Simulation summary

[VASP (PBE, k-mesh)] NV⁻ in diamond with side Si+Si+Si at (+2, +2, +2)% strain: zero-phonon transition energy = 1.825 eV, Huang–Rhys parameter S = 2.60
[DFT-r2SCAN] ruthenium silicide (RuSi51) (R3, rhombohedral): average volume per atom = 20 Å³ per atom
[PBE perturbation theory with r²SCAN-D4 force constants] Zn-ZIF with H at the 2-position and Br at the 4- and 5-positions of the linker: static relative permittivity = 2.49
[r²SCAN+rVV10] ordered Hg0.5Cd0.25Zn0.25S (I-4, tetragonal): average volume per atom = 24 Å³ per atom
[our DFT code (r²SCAN)] (P, O)-codoped MoS2 (10^18.5 and 10^16.6 cm⁻³, respectively) grown at 1100 °C with anion share 0.65 under a hydrogen partial pressure of 10^−4 bar and post-annealed at 600 °C (remark: hydrogen from H2 or its compound with the anion, whichever gives it the lower chemical potential; an upper limit): log₁₀ of the charge carried by compensating defects in e per cm³ = 12
[DFT-r2SCAN] copper zinc sulfide (CuZnS2) (P-4m2, tetragonal): calculated VBM–CBM gap = 0.0 eV
[r²SCAN+U ΔSCF] CaCN2 (calcium cyanamide) (R-3m, rhombohedral): Eu²⁺ Stokes shift = 0.56 eV
[DFT-PBE] barium molybdenum phosphide (BaMo2P2) (I4/mmm, tetragonal): magnetization M = 0.0 μ_B/atom
[PySCF (B3LYP, small basis)] HF with trifluoroacetic acid, 120 °C, 10000 Pa (remark: the pressure is the additive's, beside 1,000 Pa of HF): helper's saddle-point energy on nitride = -0.44 eV, fraction of the nitride etch rate due to the additive = 1, co-reactant-assisted TS energy on oxide = 0.11 eV, log₁₀(nitride etch rate, nm/min) = 0.06, log₁₀ of the selectivity S for nitride = 6.53
[DFT-r2SCAN] ordered Ba0.25Sr0.75Al2 (Pmm2, orthorhombic): calculated VBM–CBM gap = 0.0 eV
[our DFT code (LDA)] Sc-capped stack of 12 AlN planes on GaN (strain −1%, channel plane no. 4 containing In) (remark: planes in order from the GaN): sheet density = 44.7 10¹²/cm², avg. barrier height = 1.34 eV, minimum buckling height of the nitride planes = 0.55 angstrom, depth of the 2DEG in the channel = 7.35 angstrom, subband energy separation = 1.03 eV
[our DFT code (r²SCAN)] 4H-SiC with boron doping of 10^20 cm⁻³ for a growth temperature of 2175 °C and an anion share of 0.7: base-10 logarithm of the hole concentration per cm³ = 19.27, log₁₀ of the charge carried by compensating defects in e per cm³ = 17.07, dopant supersaturation = 0.172 eV
[r²SCAN+rVV10] titanium vanadium carbide (TiV2C) (I4/mmm, tetragonal): formation energy = -0.5 eV atom⁻¹
[DFT-r2SCAN] lanthanum nickel germanide (LaNiGe) (Pnma, orthorhombic), (1 0 1)-oriented surface, NSP calculation: WF = 2.3 eV
[DFT-r2SCAN] Rb2SiF6 (rubidium hexafluorosilicate) (Fm-3m, cubic): magnetization M = 0.0 μ_B/atom
[DFT-HSE06] potassium zinc phosphide (KZn4P3) (R-3m, rhombohedral): calculated minimum direct band gap = 1.42 eV
[DFT-r2SCAN] titanium tungsten boride (Ti2WB6) (R-3m, rhombohedral), hydrogen interstitial: binding energy of a single interstitial H atom = -2.35 eV, V(host + one H atom) − V(host) = 2.6 Å3, ΔM_tot of the cell on adding one H atom = 0.00 μ_B
[DFT-PBEsol] ballistically displaced Tl in GaAs subjected to −0.2% strain: Frenkel energy = 4.82 eV, defect-pair relaxation volume = -3.95 Å3
[DFT-r2SCAN] rubidium sodium aluminum oxide (Rb2Na3AlO4) (C2, monoclinic): density = 3.44 g/cm³, E_hull (compound itself excluded from the hull) = 6 meV/atom, cohesive energy (E_coh) = 3.90 eV atom⁻¹
[HSE06 multiphonon capture (equal parabolas, linear coupling) plus radiative capture] As point defect in the GaN host: base-10 logarithm of the hole capture coefficient = -6.78 cm³/s
[DFT-r2SCAN] Ti2MoSb2 (I4/mmm) (remark: the magnetic order is undecided): maximum local moment m_max = 0.11 μ_B, net magnetization = 0.02 T, absolute spin polarisation at the Fermi level = 1 %, energy advantage of parallel spin alignment over the best alternative arrangement = 0.0 meV per magnetic atom
[DFT-r2SCAN] CaYAlO4 (I4mm): self-trapping energy of the hole polaron = 0.39 eV, STH level depth = 1.79 eV
[DFT-HSE06] cubic perovskite strontium germanate: calculated VBM–CBM gap = 2.0 eV [observed: band gap 2.7 eV (cubic perovskite)]
[DFT-r2SCAN] K2NaBiBr6 (P21/c): density = 3.87 g/cm³, cohesive energy (E_coh) = 2.82 eV atom⁻¹